{"compound": "InGeSb2", "space_group": "R-3m", "method": "HSE06", "V/N [A^3/atom]": 25.9}
{"compound": "Rh2Ni2Mg3In", "space_group": "Fmmm", "system": "-3% biaxial strain in the (100) plane", "method": "r2SCAN+rVV10", "V/N [A^3/atom]": 14.1}
{"compound": "SnSiGe2", "space_group": "P-4m2", "system": "-1.5% equibiaxial strain in (001)", "method": "GFN1-xTB (tight binding)", "V/N [A^3/atom]": 25.0}
{"compound": "Os3V2", "space_group": "I4/mmm", "method": "r2SCAN", "V/N [A^3/atom]": 13.8}
{"compound": "Ag6TeS6", "space_group": "R-3m", "method": "r2SCAN", "V/N [A^3/atom]": 21.2}
{"compound": "HfZrS3Te", "space_group": "P3m1", "system": "+0.5% equibiaxial strain in (0001)", "method": "LDA", "V/N [A^3/atom]": 23.3}
{"compound": "Sn2SrS3", "space_group": "P-3m1", "method": "PBEsol", "V/N [A^3/atom]": 25.1}
{"compound": "L12 Ni3Cr", "space_group": "Pm-3m", "method": "PBEsol", "V/N [A^3/atom]": 10.7}
{"compound": "AuHf4N2S", "space_group": "P-6m2", "method": "r2SCAN", "V/N [A^3/atom]": 15.1}
{"compound": "ZnCdMg2Te4", "space_group": "I-42m", "method": "HSE06", "V/N [A^3/atom]": 32.9}
{"compound": "CoKO2", "space_group": "P4/nmm", "system": "+1% equibiaxial strain in (001)", "method": "r2SCAN", "remark": "not the ground state", "V/N [A^3/atom]": 14.5, "experiment": "unstrained CoKO2 (P4/nmm): volume 14.36 Å³/atom (diffraction)"}
{"compound": "RhV8", "space_group": "I4/mmm", "system": "uniaxially strained by +1.2% along [001]", "method": "HSEsol", "V/N [A^3/atom]": 12.7}
{"compound": "niobium monoarsenide", "space_group": "I41md", "method": "PET-OMAD-S (machine-learned potential)", "V/N [A^3/atom]": 17.2, "experiment": "volume 17.39 Å³/atom (diffraction)"}
{"compound": "CsCu3S2", "space_group": "C2/m", "method": "r2SCAN+rVV10", "V/N [A^3/atom]": 19.2}
{"compound": "AlPSnS", "space_group": "P3m1", "method": "optB88-vdW", "V/N [A^3/atom]": 25.0}
{"compound": "Ag2MgGeSe4", "space_group": "I-42m", "method": "LDA", "V/N [A^3/atom]": 24.5}
{"compound": "SnGe", "space_group": "P-6m2", "system": "-1% uniaxial strain along [0001]", "method": "optPBE-vdW", "V/N [A^3/atom]": 30.1}
{"compound": "SrSn4Se5", "space_group": "Immm", "method": "r2SCAN", "V/N [A^3/atom]": 28.2}
{"compound": "Cu2Y2Zn2As3P", "space_group": "Cm", "system": "-2% equibiaxial strain in (001)", "method": "HSE06", "V/N [A^3/atom]": 18.8}
{"compound": "ZnCd2MgTe4", "space_group": "R3m", "method": "BEEF-vdW", "V/N [A^3/atom]": 34.9}
{"compound": "PbMnSc", "space_group": "P63/mmc", "method": "MACE-MPA-0 (machine-learned potential)", "V/N [A^3/atom]": 20.8}
{"compound": "Ga2S3", "space_group": "R-3c", "method": "SevenNet-0 (machine-learned potential)", "V/N [A^3/atom]": 19.0, "experiment": "Ga2S3 (Cc): volume 21.34 Å³/atom (294 K, diffraction)"}
{"compound": "CrBaF6", "space_group": "R-3m", "system": "-0.5% equibiaxial strain in (0001)", "method": "r2SCAN", "V/N [A^3/atom]": 13.8, "experiment": "unstrained CrBaF6 (R-3m): volume 13.83 Å³/atom (diffraction)"}
{"compound": "CrVMoTaC2", "space_group": "P4mm", "system": "uniaxially strained by -2% along [110]", "method": "PBEsol", "V/N [A^3/atom]": 11.1}